DFT results

Ag1 In2 Ni2 (P3m1) was studied in MACE-MPA-0 (machine-learned potential), where its bulk modulus B equals 87 GPa. Within rSCAN, As2 Ga3 N2 Sb1 (Pm) is found to have a density of states N(E) averaged over approximately EF ± 0.2 eV of 0.027 states/eV per atom. Within PET-MAD-S 1.6 (machine-learned potential), In4P2BiSb (Pm) (Pm order with 50% unlike pairs) is found to have an average volume per atom of 30.7 A^3/atom. Within vdW-DF-C09, PdSnF6 (R-3m) is found to have a formation energy from the elements of -1.82 eV/atom. C1 Ge7 (P-43m) was studied in MACE-MPA-0 (machine-learned potential), where its GH equals 29.01 GPa, its VRH-averaged elastic modulus E equals 77.48 GPa, its elastic stiffness c11 equals 104.8 GPa, its elastic stiffness c12 equals 65.23 GPa, its elastic stiffness c44 equals 37.51 GPa and its Hill-averaged Poisson ratio equals 0.335. Within LDA, Fe2P-type Pd2Si is found to have a density of states N(E) averaged over approximately EF ± 0.2 eV of 0.203 states/eV per atom. Bi1 N1 Sc3 (Pm-3m) (on the lattice of Sc3InN) was studied in HSE06, where its Hill-averaged Poisson ratio equals 0.284, its speed of sound (longitudinal, polycrystalline) equals 5.416 km/s, its vt (polycrystal) equals 2.974 km/s and its Debye temperature from elastic constants equals 379.4 K. Cu2Ag (I4/mmm) was studied in PET-OMat-S (machine-learned potential), where its average volume per atom equals 13.8 A^3/atom. Within PBEsol, Ag1 Al1 Zr1 (P-62m) is found to have an elastic stiffness c33 of 171.1 GPa, an elastic stiffness c44 of 76.66 GPa, a Hill-averaged Poisson ratio of 0.305, a speed of sound (longitudinal, polycrystalline) of 5.386 km/s, a vt (polycrystal) of 2.856 km/s and a Debye temperature from elastic constants of 360.5 K. η-AuSn4 (Ccce) (+3% uniaxial strain along [010]) was studied in r2SCAN (remark: doubtful), where its E_strained − E_unstrained equals 3.987 meV per atom. Within r2SCAN, Ag10 Hf1 Ti1 (I4/mmm) (+1% uniaxial strain along [001], other dimensions held) is found to have an average nearest-neighbor distance of 2.911 Å, a shortest bond length from Ag to its first coordination sphere of 2.900 Å and a distance from Ag to its farthest first-shell neighbor of 2.958 Å. Within PET-OMat-S (machine-learned potential), Co2 Ga2 Sr1 (Fddd) (remark: without LO-TO splitting) is found to have a highest phonon wavenumber at q = 0 (without LO–TO splitting) of 300 cm-1. Within MACE-MPA-0 (machine-learned potential), C3 Cr2 Nb2 (C2/m) is found to have a GH of 132.1 GPa, a VRH-averaged elastic modulus E of 337.9 GPa, a Hill-averaged Poisson ratio of 0.280, a speed of sound (longitudinal, polycrystalline) of 7.800 km/s, a vt (polycrystal) of 4.315 km/s and a Debye temperature from elastic constants of 645.5 K. Si5C3 (P-4m2) (at 1.5 GPa) was studied in PBEsol, where its average volume per atom equals 11.8 A^3/atom. Within PBEsol, Sb (Fm-3m) is found to have a calculated Eg of 0.00 eV. Measurements on Sb (amorphous) find a band gap of 0.1 eV. Ba3As2S8 (P-3m1) (+1.5% biaxial strain in the (0001) plane) was studied in LDA, where its calculated minimum direct energy gap equals 1.085 eV. Be6 Cd2 S5 Te3 (P3m1) was studied in PET-MAD-S 1.6 (machine-learned potential), where its min. optical phonon freq. at Γ (imag. as negative) equals 22.36 cm-1. Within TM, rhombohedral Sb2Se3 (R-3m) (remark: doubtful: the gap is so narrow that the bands may be crossed or inverted) is found to have a calculated Eg of 0.06 eV. In experiments on Sb2Se3 (Pnma), the band gap is 1.15 eV. Within PBEsol, Au2CuAlTe4 (Aem2) (at 1 GPa) is found to have an average volume per atom of 27.6 A^3/atom. Within r2SCAN, Co1 Cu7 (Fm-3m) (remark: not the ground state; doubtful) is found to have a speed of sound (longitudinal, polycrystalline) of 5.196 km/s, a vt (polycrystal) of 2.618 km/s and a Debye temperature from elastic constants of 386.3 K. C1 Ge1 Si1 (I41md) was studied in HSE06, where its formation energy from the elements equals 0.43 eV/atom. Ba1 Cr1 Se3 (Pm-3m) was studied in r²SCAN+SOC (remark: not the ground state), where its density of states N(E) averaged over approximately EF ± 0.2 eV equals 0.633 states/eV per atom, its max. atomic spin moment ms equals 2.914 μ_B and its magnitude of the largest atomic orbital magnetic moment equals 0.015 μ_B. Ag1 Cu2 In5 (Cm) was studied in HSE12 (remark: doubtful: the k-mesh, or the interpolation on it, may be too coarse), where its density of states N(E) averaged over approximately EF ± 0.2 eV equals 0.275 states/eV per atom. Within PBEsol, Ge1 Se2 Sn1 Y4 (P2/m) is found to have a reflectivity at 589 nm of 42.22 %, an index of refraction at 589 nm of 2.930, an index of refraction at 193 nm of 1.657 and a k at 193 nm of 2.053. Cd3 S6 Te2 Zn5 (P3m1) (+0.8% biaxial strain in the (0001) plane) was studied in HSE06, where its average volume per atom equals 24.5 A^3/atom. Within HSE06, Ag1 Mn1 Zr2 (P4/mmm) (at 7.5 GPa) is found to have a calculated Eg of 0.00 eV. Ag2Cu2AlInGa2Se4Te4 (C2) (+2% biaxial strain in the (100) plane) was studied in r2SCAN, where its average volume per atom equals 27.5 A^3/atom. C18H14O2S2 (P-1) (at 4 GPa) was studied in optB88-vdW, where its average volume per atom equals 8.6 A^3/atom. Experiment gives C18H14O2S2 (P-1) at ambient pressure a volume of 10.94 Å³/atom (293 K, diffraction). Cu13 Pd2 (P-1) was studied in HISS, where its density of states N(E) averaged over approximately EF ± 0.4 eV equals 0.232 states/eV per atom. Within HSE12s, Sc2NiAlO6 (R3) is found to have a calculated Eg of 0.00 eV. Within SCAN+rVV10, Ti4Se3S (C2) is found to have an average volume per atom of 16.3 A^3/atom. CsZnF3 (Pm-3m) was studied in r2SCAN (remark: doubtful), where its mh* (harmonic average over directions) equals 1.365 m_0.